In the lab, MoSSe (Janus 2H-type monolayer, P3m1) shows a highest zone-centre phonon of 441 cm⁻¹ (monolayer, 298 K, Raman).
Q: What does DFT-LDA give for MoSSe in P6_3mc, hexagonal (ε_biax = +2.4% in the (0001) plane) (remark: without LO-TO splitting)?
A: The top optical phonon is 433 cm-1.

Q: What does DFT (PBEsol) give for ZnNi2TiSr in Amm2, orthorhombic (ε_biax = -1% in the (001) plane)?
A: The density of states within about 0.2 eV of the Fermi level is 0.795 states/eV per atom, the energy relative to the unstrained cell is 0.746 meV/atom and the mean in-plane stress, positive in tension is -0.562 GPa.

Q: What does DFT (PBEsol) give for Ga2InBP4 in P3m1, trigonal (ordered, space group P3m1, 20% unlike pairs)?
A: The density of states within about 0.4 eV of the Fermi level is 0.064 states/eV per atom.

Q: What does AM05 give for Ti2RuFeO6 in R3 (at 4.5 GPa)?
A: The calculated band gap is 0.5 eV.

Task: estimate the r2SCAN meta-GGA result for HfVO4 in Pc (remark: doubtful).
Answer: density of states within about 0.4 eV of the Fermi level 0.257 states/eV per atom and spin polarisation near the Fermi level 99.62 %

Q: What does EAM (force field) give for Al3Cu in P4/mmm, tetragonal?
A: The volume is 16 Å³/atom.

Q: What does r2SCAN meta-GGA give for In2YAlN4 in Pm?
A: The mean electron mass is 0.17 m_e.

Task: estimate the LDA (VWN) result for ordered SnSe0.25S0.75 in Pm, monoclinic.
Answer: mean electron mass 0.20 m_e

Q: What does vdW-DF-C09 give for ordered GaP0.4As0.6 in I-4m2, tetragonal (ε_[100] = -0.5%, uniaxial)?
A: The hole mass (harmonic mean over directions) is 0.103 m_e.

Q: What does rVV10 give for NaScO2 in I41/amd (at 3 GPa)?
A: The calculated band gap is 3.5 eV.

Q: What does HSE06@PBE give for HfAl2SrO6 in P4/mmm, tetragonal (at the lattice parameters of BaAl2HfO6)?
A: The calculated smallest direct gap is 4.551 eV.

Task: estimate the GFN1-xTB (tight binding) result for HfSi3C4 in P3m1 (at 3 GPa) (remark: doubtful).
Answer: mean electron mass 2.89 m_e

Task: estimate the DFT (PBEsol) result for SnTiBa2O6 in P4/mmm, tetragonal (ε_biax = +1.6% in the (100) plane, all other strains zero).
Answer: energy relative to the unstrained cell 7.478 meV/atom and mean in-plane stress, positive in tension 5.694 GPa

Q: What does DFT (PBE) give for Ba4Hf2ZrTiO12 in I4mm (-1.5% uniaxial strain along [100])?
A: The energy relative to the unstrained cell is 2.762 meV/atom and the uniaxial stress, positive in tension is -3.986 GPa.

Task: estimate the LAK result for ordered In0.6Ga0.2Al0.2As in Cm, monoclinic.
Answer: mean electron mass 0.05 m_e

Task: estimate the HSE06@PBE result for Li2HCl in R-3m, rhombohedral.
Answer: calculated band gap 5.1 eV

Q: What does PBE+D3(BJ) give for Pt3VS8 in P2/m, monoclinic?
A: The energy of formation is -0.5 eV/atom.

Task: estimate the DFT-LDA result for PdMn3N in Pm-3m, cubic (at the lattice parameters of Mn3NiN).
Answer: mean distance to the nearest neighbour 1.964 Å and mean distance from the Pd site to its 12 nearest neighbours 2.564 Å

As measured, VZrP (Pnma) has a = 6.602, b = 3.538, c = 7.908 Å (diffraction, on the paper's own axes).
Task: estimate the r2SCAN meta-GGA result for VZrP in Pnma, orthorhombic (ε_biax = -1.5% in the (100) plane).
Answer: lattice constant a 6.684 Å, lattice constant b 3.463 Å, lattice constant c 7.777 Å, density 6.389 g/cm³, mean distance to the nearest neighbour 2.496 Å and shortest distance from V to its first shell of neighbours 2.415 Å

Task: estimate the DFT (PBEsol) result for B1 indium mononitride (ε_biax = +2.4% in the (001) plane, all other strains zero).
Answer: lowest optical phonon at the zone centre (negative if imaginary) 187.7 cm⁻¹

Q: What does rev-vdW-DF2 give for hexagonal diplatinum silicide (ε_biax = -1.5% in the (0001) plane)?
A: The density of states within about 0.2 eV of the Fermi level is 0.216 states/eV per atom.

Task: estimate the DFT (PBEsol) result for PbHfSr2O6 in I4/m, tetragonal.
Answer: energy of formation -2.6 eV/atom

In the lab, AlFe2B2 (Cmmm) shows a volume of 9.28 Å³/atom (diffraction).
Task: estimate the SevenNet-l3i5 (machine-learned potential) result for AlFe2B2 in Cmmm, orthorhombic.
Answer: volume 9 Å³/atom

Task: estimate the r2SCAN+rVV10 result for eta-Hf3N2 in R-3m (+2% biaxial strain in the (0001) plane).
Answer: density of states within about 0.2 eV of the Fermi level 0.247 states/eV per atom

Q: What does SevenNet-l3i5 (machine-learned potential) give for Y6ScAlN8 in C2/m?
A: The energy of formation is -1.6 eV/atom.

Q: What does PBE+D3(BJ) give for GaAgSSe in Pm, monoclinic (remark: doubtful)?
A: The lattice constant a is 3.843 Å, the mean distance to the nearest neighbour is 2.538 Å and the longest distance from Ag to its first shell of neighbours is 2.721 Å.

Q: What does PET-MAD-S 1.6 (machine-learned potential) give for InGaAsBi in Pmm2?
A: The lowest optical phonon at the zone centre (negative if imaginary) is 49.83 cm⁻¹.

Q: What does DFT (PBE) give for Ti2LaKO6 in Fm-3m, cubic?
A: The elastic Debye temperature is 653.5 K.

Task: estimate the PET-MAD-S 1.6 (machine-learned potential) result for ordered Sc0.5In0.25Al0.25N in P2/m, monoclinic.
Answer: energy of formation -1.4 eV/atom

Task: estimate the PBE+D3(BJ) result for ReSSe in R3m, rhombohedral.
Answer: volume 18 Å³/atom

Q: What does PBE0@PBE give for SnHf3S8 in P-3m1, trigonal (ε_biax = +2% in the (0001) plane)?
A: The calculated smallest direct gap is 3.358 eV.

Experiment gives GaAl3N4 (alloy, P63mc) a band gap of 5.2 eV (film, doped, 295 K, photoluminescence).
Task: estimate the HSE06@PBE result for GaAl3N4 in Cm (P3m1 order).
Answer: calculated band gap 4.7 eV